Computed values

triclinic Cd₆S₅Se (P1, no. 1), As_S (site 2 of 3), 1-in-15 replacement; PBEsol (remark: doubtful); energy of substitution: 2.3 eV
trigonal Zn₂SrF₆ (P3̄1m, no. 162); PBEsol; compression modulus: 73 GPa
Co5Cu (P-6m2), (11-20) surface, 4.9 Å film; HSE06 (remark: doubtful: the run may have ended in a false, metastable or unconverged electronic or spin state); density of electronic states g(E) within roughly 0.2 eV on either side of the Fermi level: 0.183 states/eV per atom; spin polarization P close to the Fermi level: 57.15 %; maximum site-projected spin moment: 2.243 μ_B
hexagonal ZnPd₅ (P6̄2m, no. 189), (101̄0) surface, t_film = 8.2 Å; LDA; E_vac − EF: 4.9 eV
cubic Bi₄Ba₃O₁₂ (Im3̄, no. 204), neutral Oᵢ, 38-atom host supercell; HSE06; density of electronic states g(E) within roughly 0.4 eV on either side of the Fermi level: 0.057 states/eV per atom
Au3In2Bi (Cmcm), (010) surface, 3.8 Å film; LDA; density of electronic states g(E) within roughly 0.2 eV on either side of the Fermi level: 0.447 states/eV per atom
hexagonal Zn₄Mg₆Ba (P6̄m2, no. 187), neutral V_Zn (9-fold site), 33-atom host supercell; r2SCAN; mean radial shift ⟨Δr⟩ of the defect's first neighbours (negative if inward): -0.015 Å; maximum host-atom displacement: 0.192 Å
tetragonal V₂Ti₂HfN₅ (I4/mmm, no. 139); PBEsol (remark: without LO-TO splitting); highest phonon wavenumber at q = 0 (without LO–TO splitting): 648 cm^-1
tetragonal ZnRhHf₄ (P4/mmm, no. 123), Ti_Hf (13-fold site), 1-in-16 replacement; PBEsol; energy of substitution: 0.2 eV
cubic Ir₂Pu (Fd3̄m, no. 227), Y_Pu, 1-in-8 replacement; PBEsol; unit-cell parameter a: 7.481 Å; ⟨dNN⟩ (dopant site, 16-fold coordination): 3.153 Å; ΔV/V (per-atom volumes): 0.107 %
orthorhombic AlIn₂Sb₃ (Cmc2₁, no. 36); HSE06; calculated band gap: 0.0 eV
Hg3S2Se (P3m1), (11-20) surface, 4.2 Å film; r²SCAN+D4; surface energy γ: 0.2 J/m2
Mg3La3PdIn2 (P-62m); r²SCAN-L; calculated band gap: 0.0 eV
monoclinic VAlO₄ (P2/c, no. 13), neutral Vac_O (next to 1 Al and 2 V), 24-atom host supercell; TASK; M_tot per cell: 2 μ_B; maximum site-projected spin moment: 1.031 μ_B
Fe12CoGe3 (Pm-3m), As substituting for Ge, 1 in 6; PBEsol; density of electronic states g(E) within roughly 0.4 eV on either side of the Fermi level: 1.018 states/eV per atom; spin polarization P close to the Fermi level: -11.71 %; M_tot per cell: 48.16 μ_B; maximum site-projected spin moment: 2.501 μ_B
YAu2Ga2 (I4/mmm), (100) surface, 7.9 Å film; r2SCAN; mean nearest-neighbor separation: 2.684 Å; vertical distance between the film's topmost and bottommost nuclei: 6.473 Å; shortest interatomic contact: 2.580 Å
purple plague (Al₂Au) (Fm3̄m, no. 225), Mo_Au, 25% Mo substitution; PBEsol; density of electronic states g(E) within roughly 0.4 eV on either side of the Fermi level: 0.446 states/eV per atom
rhombohedral AuPdPt₂Mg₄ (R3̄m, no. 166), Ag_Pt, 1-in-8 replacement; rev-vdW-DF2; density of electronic states g(E) within roughly 0.4 eV on either side of the Fermi level: 0.331 states/eV per atom
PtS₂, neutral Pt_S in a sheet, 36-atom host supercell; HSE12 (remark: doubtful); IP: 6.9 eV
orthorhombic CuBa₂O₃ (Immm, no. 71), N_O (next to 1 Cu), 6.67% N substitution; PBEsol; density of electronic states g(E) within roughly 0.4 eV on either side of the Fermi level: 0.233 states/eV per atom
Ba2MgAu4Si3 (P-4m2), As substituting for Si (4-fold site), 1 in 12; r2SCAN; density of electronic states g(E) within roughly 0.4 eV on either side of the Fermi level: 0.402 states/eV per atom
trigonal CrLiCs₂Br₆ (P3̄m1, no. 164), (112̄0) surface, t_film = 11.2 Å; HSE12s; calculated band gap: 2.7 eV
monoclinic WP₄ (C2/c, no. 15), As_P (next to 2 P and 2 W), 1-in-24 replacement; mBEEF (remark: doubtful: it includes the strain energy of another functional's geometry); energy of substitution: 0.5 eV
tetragonal Ta₅Sr₂O₉ (P4/mmm, no. 123); r2SCAN; unit-cell parameter a: 4.147 Å; lattice constant c: 12.03 Å
orthorhombic TaScBa₂O₆ (Amm2, no. 38), neutral Sc_Ba, 30-atom host supercell; HSE06; calculated largest energy gap near the Fermi level: 3.236 eV; calculated energy separation between the highest filled and lowest empty states: 0.000 eV; vs experiment: undoped TaScBa2O6 (Fm-3m): band gap = 4.66 eV (powder, diffuse reflectance)
orthorhombic Zn₄CdS₃Te₂ (Imm2, no. 44), (010) surface, t_film = 8.1 Å; optPBE-vdW; calculated lowest direct band-gap energy E_dir: 0.961 eV
tetragonal Sn₂AuLi₂ (I4₁/amd, no. 141), (001) surface, t_film = 14.7 Å; PET-OMAD-S (machine-learned potential); surface energy γ: 0.9 J/m2
cubic NbO (Pm3̄m, no. 221), (110) surface, t_film = 3.9 Å; optB88-vdW; E_vac − EF: 3.4 eV
tetragonal BiNbZr₂ (P4/mmm, no. 123), (110) surface, t_film = 15.5 Å; r²SCAN+SOC (remark: doubtful: it includes the strain energy of another functional's geometry); surface energy γ: 1.3 J/m2
orthorhombic RuB (Immm, no. 71), (100) surface, t_film = 5.8 Å; HSE06; E_vac − EF: 4.6 eV
trigonal Al₄Ga₂N₃As₃ (P3m1, no. 156), neutral As_N (next to 4 Al), 36-atom supercell, referenced to the pure elements; optB88-vdW (remark: doubtful: it includes the strain energy of another functional's geometry); defect formation energy: 1.5 eV
hexagonal Al₅W (P6₃22, no. 182), Zn_W, 1-in-8 replacement; PET-OMat-S (machine-learned potential); energy of substitution: 2.0 eV